{"compound": "Ni4Hf4S11", "space_group": "No. 164", "method": "r2SCAN meta-GGA", "remark": "the magnetic order is undecided", "net spin moment [Bohr magnetons per atom]": 0.00}
{"compound": "CsUO3Cl", "space_group": "No. 12", "method": "r2SCAN meta-GGA", "bulk modulus B [GPa]": 25}
{"compound": "NaMoCl6", "space_group": "No. 2", "method": "r2SCAN+U+rVV10", "ΔH_f [eV atom⁻¹]": -1.18}
{"compound": "CsZnBi", "space_group": "No. 194", "method": "HSE06 hybrid DFT", "calculated bandgap [eV]": 0.00}
{"compound": "HfMn6Ge6", "space_group": "No. 191", "method": "r2SCAN meta-GGA", "net spin moment [Bohr magnetons per atom]": 0.00}
{"compound": "Li2Mn2O5", "space_group": "No. 5", "method": "r2SCAN+U", "ΔH_f [eV atom⁻¹]": -2.03}
{"compound": "La2SbO2", "space_group": "Ibam", "method": "DFT (PBE)", "net spin moment [Bohr magnetons per atom]": 0.00}
{"compound": "Cr3N2", "space_group": "No. 139", "system": "spin-restricted", "method": "DFT (PBE)", "bulk modulus B [GPa]": 289}
{"compound": "Ba2SmCu3O6", "space_group": "No. 123", "method": "r2SCAN meta-GGA", "remark": "4f moments left out", "largest atom-resolved magnetic moment [Bohr magnetons]": 0.49, "μ_0M_s [T]": 0.00, "energy gain of the FM state over the most stable alternative spin configuration [meV per magnetic atom]": -59}
{"compound": "Hg3BeTe4", "space_group": "No. 215", "method": "HSE06 hybrid DFT", "net spin moment [Bohr magnetons per atom]": 0.00}
{"compound": "RuAsTe", "space_group": "No. 14", "method": "HSE06 hybrid DFT", "calculated E_g (direct) [eV]": 1.85}
{"compound": "sodium iron double molybdate", "space_group": "No. 15", "method": "r2SCAN+U", "ΔH_f [eV atom⁻¹]": -1.95}
{"compound": "cobalt pyroarsenate", "space_group": "No. 12", "method": "r2SCAN+U", "volumetric mass density [g/cc]": 5.55}
{"compound": "TaIrGe", "space_group": "No. 216", "method": "r2SCAN meta-GGA", "V/N [Å³/atom]": 17.9}
{"compound": "ScPd4AuGe", "space_group": "No. 123", "method": "r2SCAN meta-GGA", "shear modulus G [GPa]": 57.9, "modulus of elasticity in tension [GPa]": 155}
{"compound": "KYS2", "space_group": "No. 160", "method": "HSE06 hybrid DFT", "V/N [Å³/atom]": 26.1, "measured": "KYS2 (R-3m): volume = 25.54 Å³/atom (293 K, diffraction)"}
{"compound": "GdPd8Bi", "space_group": "No. 83", "method": "r2SCAN meta-GGA", "shear modulus G [GPa]": 35, "modulus of elasticity in tension [GPa]": 97}
{"compound": "BeCN2", "space_group": "R3m", "method": "r2SCAN+rVV10", "ΔH_f [eV atom⁻¹]": -0.52}
{"compound": "MgV2H6", "space_group": "No. 139", "method": "r2SCAN meta-GGA", "V/N [Å³/atom]": 7.1}
{"compound": "KSnSb", "space_group": "No. 186", "method": "DFT (PBE)", "volumetric mass density [g/cc]": 4.09, "cohesive energy (E_coh) [eV atom⁻¹]": 2.59}
{"compound": "Rh2VSn", "space_group": "No. 225", "method": "DFT (PBE)", "ΔH_f [eV atom⁻¹]": -0.30}
{"compound": "V3Mo2O12", "space_group": "No. 2", "method": "r2SCAN meta-GGA", "net spin moment [Bohr magnetons per atom]": 0.00}
{"compound": "La3HfBi5", "space_group": "No. 193", "method": "r2SCAN+rVV10", "net spin moment [Bohr magnetons per atom]": 0.00}
{"compound": "lithium dititanate", "space_group": "No. 10", "method": "r2SCAN meta-GGA", "V/N [Å³/atom]": 9.8}
{"compound": "TiVB4", "space_group": "No. 47", "system": "spin-restricted", "method": "r2SCAN meta-GGA", "bulk modulus B [GPa]": 277}
{"compound": "LaLu(BO3)2", "space_group": "No. 148", "method": "r2SCAN meta-GGA", "calculated E_g (direct) [eV]": 5.26}
{"compound": "MgBe4TeSe4", "space_group": "No. 4", "method": "HSEsol", "V/N [Å³/atom]": 19.4}
{"compound": "NaLiAuBi", "space_group": "No. 38", "method": "DFT (PBE)", "ΔH_f [eV atom⁻¹]": -0.38}
{"compound": "TmMg5Tl2Pb", "space_group": "No. 38", "method": "a learned potential, which relaxed it where DFT didn't", "V (MLIP-relaxed) [Å³/atom]": 23.77, "formation energy of the structure optimised solely with a machine-learnt potential [eV atom⁻¹]": -0.200, "energy above the convex hull after relaxation with a machine-learned potential alone [meV per atom]": 30}
{"compound": "cubic perovskite BaVO3", "method": "r2SCAN+U", "volumetric mass density [g/cc]": 6.42, "E_hull (compound itself excluded from the hull) [meV per atom]": 90, "DOS(E_F) [per eV per atom]": 0.30}
{"compound": "U2AsP", "space_group": "C2/c", "method": "r2SCAN meta-GGA", "ΔH_f [eV atom⁻¹]": -1.26}
{"compound": "NaFePO4", "space_group": "Cmcm", "method": "r2SCAN+U", "ΔH_f [eV atom⁻¹]": -2.31}